Simulation summary

TaNbWRu3 [P4mm, #99] by PET-MAD-S 1.6 (machine-learned potential) → modulus of rigidity (Hill average) 44.04 GPa, aggregate Young's modulus Y (VRH) 123.6 GPa, second-order elastic constant C11 332.3 GPa, second-order elastic constant C12 106.9 GPa, second-order elastic constant C13 187.9 GPa, second-order elastic constant C33 290.1 GPa
Li7NbO6 [R3, #146], +2% biaxial strain in the (11-20) plane by DFT (LDA) → hole effective mass (harmonic mean over directions) 1.213 mₑ, energy relative to the unstrained structure 4.318 meV/atom, mean biaxial stress (tension positive) 3.730 GPa
ZnAl4As4S [R3m, #160] by DFT-PBEsol → V/N 22.2 Å^3/atom
Fe3Ir2Ni5 [P3m1, #156], +1.5% uniaxial strain along [0001] by PET-OMat-S (machine-learned potential) → energy relative to the unstrained structure 2.347 meV/atom, uniaxial stress (+ tensile, − compressive) 4.144 GPa
V3As2 [P4/m, #83], -4.5% biaxial strain in the (110) plane by DFT-PBEsol → V/N 13.4 Å^3/atom [observed: unstrained V3As2 (P4/m): volume 14.78 Å³/atom (diffraction)]
Ti3Sn [Pm-3m, #221] by WC → electronic density of states near the Fermi level (within about 0.2 eV) 1.496 states/eV per atom, average vF 1.949 10⁵ m/s
Co5AgCu [I4mm, #107] by PET-OMat-S (machine-learned potential) → modulus of rigidity (Hill average) 63.84 GPa, aggregate Young's modulus Y (VRH) 168.5 GPa, second-order elastic constant C11 272.2 GPa, second-order elastic constant C12 70.97 GPa, second-order elastic constant C13 134.4 GPa, second-order elastic constant C33 181.5 GPa
HfTi2PdNi3P4 [Pm, #6] by HSE03 → electronic density of states near the Fermi level (within about 0.4 eV) 0.212 states/eV per atom